| Formula | Space group | System | expt. | Functional | Remark | Result |
|---|---|---|---|---|---|---|
| InGaAl₄N₃P₃ | Cm, no. 8 | - | - | r2SCAN-L | - | computed Eg (direct) 0.656 eV |
| CdZn₂Se₃ | Imm2, no. 44 | at a pressure of 2 GPa | - | DFT-PBEsol | doubtful | mean electronic dielectric constant ε∞ 7.582; mean long-wavelength refractive index 2.754 |
| Mg5Se2Te3 | I-4m2 | +0.8% uniaxial strain along [001] | - | DFT-PBEsol | - | elastic strain energy 0.108 meV per atom; uniaxial stress (tension positive) 0.145 GPa |
| Zr₂TiNb₆ | Fmmm, no. 69 | - | - | DFT-PBEsol | - | cell volume per atom 18.4 Å^3/atom |
| Bi₄Se₂S | R3̄m, no. 166 | at a pressure of 3 GPa | - | r2SCAN+D3(BJ) | - | change in cell volume -6.657 % |
| ScGa4AlN6 | P3m1 | - | - | DFT-PBEsol | - | cell volume per atom 11.7 Å^3/atom |
| Be₂SnSiAs₄ | I4̄, no. 82 | -1.6% (110) biaxial strain | - | evGW0@r2SCAN | - | computed band gap 1.26 eV |
| Sn₃SeS₅ | R3, no. 146 | under uniaxial strain of -2.25% in the [112̄0] direction | - | PET-OMAD-S+D3(BJ) (machine-learned potential) | - | cell volume per atom 21.3 Å^3/atom |
| Sr₂Sn | Fm3̄m, no. 225 | - | - | DFT-PBEsol | without LO-TO splitting | highest Γ-point phonon frequency 112 cm^-1 |
| AgZnGe | F4̄3m, no. 216 | - | - | DFT-PBEsol | without LO-TO splitting | highest Γ-point phonon frequency 172 cm^-1 |
| Ti₃Au | P4/mmm, no. 123 | - | Ti3Au (Pm-3m): volume = 17.83 Å³/atom (diffraction) | MACE-MPA-0 (machine-learned potential) | - | cell volume per atom 17.1 Å^3/atom |
| MgZnYSi₂ | Pmmm, no. 47 | - | - | SCAN | - | cell volume per atom 18.4 Å^3/atom |
| CsNa2Au3 | P4/mmm | - | - | DFT-PBEsol | without LO-TO splitting | highest Γ-point phonon frequency 199 cm^-1 |
| GaAl₂Sb₃ | P3m1, no. 156 | at a pressure of 8 GPa | - | DFT (r2SCAN) | - | cell volume per atom 26.2 Å^3/atom |
| Rb₂SrIn | P4/mmm, no. 123 | - | - | PET-OMat-S (machine-learned potential) | - | cell volume per atom 56.4 Å^3/atom |
| V₃PdCu | I4mm, no. 107 | - | - | PET-OMat-S (machine-learned potential) | - | c44 47.66 GPa; ν (Hill average) 0.371; longitudinal wave velocity of the polycrystalline aggregate 5.521 km s⁻¹; polycrystalline transverse sound velocity 2.502 km s⁻¹; Debye temperature ΘD from the average sound velocity 352.8 K |